Computed values

Crystal	Symmetry	Case	Theory	Result	lab value
CaO₂Ti	R-3m	-	r2SCAN+U	crystallographic density D_x 4.16 g/cm3; energy above the lowest-energy combination of other phases 116 meV/atom	-
K₂Po₄Rb₂Zr	P2₁/c	-	DFT (r2SCAN)	computed VBM–CBM gap 2.38 eV	-
AgGeSn₂Ta₂TiZn	P4	-	DFT (r2SCAN)	crystallographic density D_x 9.96 g/cm3; energy above the lowest-energy combination of other phases 145 meV/atom; E_coh per atom 4.53 eV/atom; Fermi-level density of states 0.41 per eV per atom	-
CrCuMgTe₃	R3m	-	r2SCAN+rVV10	cell volume per atom 24.3 Å³/atom	-
Ni₈Si₂Zn	Immm	-	DFT (r2SCAN)	magnetization M 0.00 Bohr magnetons per atom	-
AlB2-type NbB2	P6/mmm	(10-11) surface	DFT (r2SCAN)	E_vac − E_F 4.36 eV	NbB2 (P6/mmm): work function = 4.03 eV (extrapolated to 0 K from linear high-temperature dependence)
Fe₂Li₂O₉Ru₂(01-12) surface	P3c1	-	DFT (r2SCAN)	surface energy γ 1.19 J m⁻²	-
B₄Mg₅	P-3m1	-	DFT (r2SCAN)	cell volume per atom 13.7 Å³/atom	-
bromine pentafluoride (BrF₅)	Pnma	-	r2SCAN+rVV10	cell volume per atom 14.2 Å³/atom	-
GeO₆Zr₂	P2₁/c	-	DFT (r2SCAN)	cell volume per atom 10.9 Å³/atom	-
boron trioxide (B₂O₃)	I2₁3	-	DFT (r2SCAN)	bulk elastic modulus 1 GPa	B2O3 (amorphous): bulk modulus = 13 GPa (adiabatic)
BGaO₅Si	P2₁/c	-	DFT (r2SCAN)	magnetization M 0.00 Bohr magnetons per atom	-
O₆Ti₂W	Pmn2₁	-	r2SCAN+U	crystallographic density D_x 6.39 g/cm3; energy above the lowest-energy combination of other phases 11 meV/atom	-
aluminium phosphate (AlPO₄)	I-43m	-	DFT (r2SCAN)	r2SCAN high-frequency relative permittivity 1.76	AlPO4 (P3221): electronic permittivity = 2.32 (in the basal plane, optical value quoted from Weber's handbook)
strontium orthovanadate (Sr₃V₂O₈)	R-3m	(11-23) surface plane	DFT (r2SCAN)	surface energy γ 0.77 J m⁻²	-
aluminium fluoride (AlF₃)	R3m	-	hybrid DFT (HSE06)	computed VBM–CBM gap 8.52 eV	AlF3 (R-3c): band gap = 11.0 eV (approximate value)